Calculated properties

Within LAK, cadmium manganese selenide (CdMnSe2) (C2/m) (+1% biaxial strain in the (010) plane) is found to have a net magnetic moment of 0.0 μB per atom.
Within TPSS, La2FeAlO6 (Fm-3m) (remark: not the ground state) is found to have a net magnetic moment of 0.3 μB per atom.
Within r²SCAN+rVV10, the Fe-Ru compound FeRu (Pm-3m) is found to have a net magnetic moment of 2.0 μB per atom.
LiV2O5 (Pmn21) was studied in PBE+U, where its net magnetic moment equals 0.1 μB per atom.
Within r2SCAN meta-GGA, the Co-Fe compound CoFe (R-3m) is found to have a net magnetic moment of 2.2 μB per atom. Measurements on Fe0.5Co0.5 (Pm-3m) find a saturation moment per atom of 2.42 μB (magnetization).
Ti2Cr2AlN3 (P63mc) (-4.5% biaxial strain in the (0001) plane, other dimensions held) was studied in optB88-vdW (remark: doubtful: a reported test of magnetic order or of stability may not show what is said of it), where its net magnetic moment equals 0.3 μB per atom.
Within PBE+U, manganese oxide (MnO) (I-4m2) (+0.75% biaxial strain in the (001) plane) is found to have a net magnetic moment of 0.0 μB per atom.
Within r2SCAN meta-GGA, Na4AuNiO5 (Cmcm) is found to have a net magnetic moment of 0.0 μB per atom.
the Nb-Co-Cu compound NbCoCu (Imma) (+2.4% uniaxial strain along [001]) was studied in DFT (PBEsol) (remark: doubtful), where its net magnetic moment equals 0.0 μB per atom.
Within AM05, scheelite-type KRuO4 is found to have a net magnetic moment of 0.2 μB per atom.
Within LDA+U, rubidium chromium bromide (Rb3CrBr6) (I4/mmm) is found to have a net magnetic moment of 0.3 μB per atom.
Sr2NiTeO6 (I4/m) (+1% uniaxial strain along [001]) was studied in DFT (PBE) (remark: not the ground state), where its net magnetic moment equals 0.2 μB per atom.
spinel CuCr2Se4 was studied in DFT (PBE), where its net magnetic moment equals 0.7 μB per atom. As measured, it has a saturation moment per atom of 0.7157 μB (single crystal, magnetization).
PtNi (R-3m) was studied in DFT (PBEsol), where its net magnetic moment equals 0.5 μB per atom. Measurements on PtNi (disordered, Fm-3m) find a saturation moment per atom of 0.25 μB (disordered, vibrating sample magnetometer).
sodium manganese hydride (NaMnH3) (Pm-3m) (+1.5% biaxial strain in the (111) plane, other dimensions held) was studied in DFT (PBE) (remark: not the ground state), where its net magnetic moment equals 0.0 μB per atom.
titanium vanadium oxide (Ti3VO8) (Cm) (-0.5% biaxial strain in the (001) plane) was studied in DFT (PBE), where its net magnetic moment equals 0.1 μB per atom.
Within DFT (PBEsol), ordered MnGa0.5Al0.5 (Pmmm) is found to have a net magnetic moment of 1.2 μB per atom.
Within r2SCAN meta-GGA, Ba4AuMnO6 (Cmcm) is found to have a net magnetic moment of 0.3 μB per atom.
Ni (Fm-3m) was studied in DFT (PBE), where its net magnetic moment equals 0.6 μB per atom. In the lab, it shows a saturation moment per atom of 0.606 μB (at absolute zero).
molybdenum chromium silicide (MoCrSi2) (P21) (-2.4% biaxial strain in the (001) plane, other dimensions held) was studied in DFT (PBE) (remark: doubtful), where its net magnetic moment equals 0.3 μB per atom.
MnNiAs2S6 (C2) was studied in DFT-LDA, where its net magnetic moment equals 0.1 μB per atom.
Within WC, ordered CoNiSi0.5Ge0.5 (P3m1) is found to have a net magnetic moment of 0.0 μB per atom.
the Fe-Co-Pd compound Fe2CoPd (Pmmm) was studied in DFT-LDA, where its net magnetic moment equals 1.8 μB per atom.
orthorhombic CoSe2 (Pnnm) was studied in DFT (PBE), where its net magnetic moment equals 0.1 μB per atom.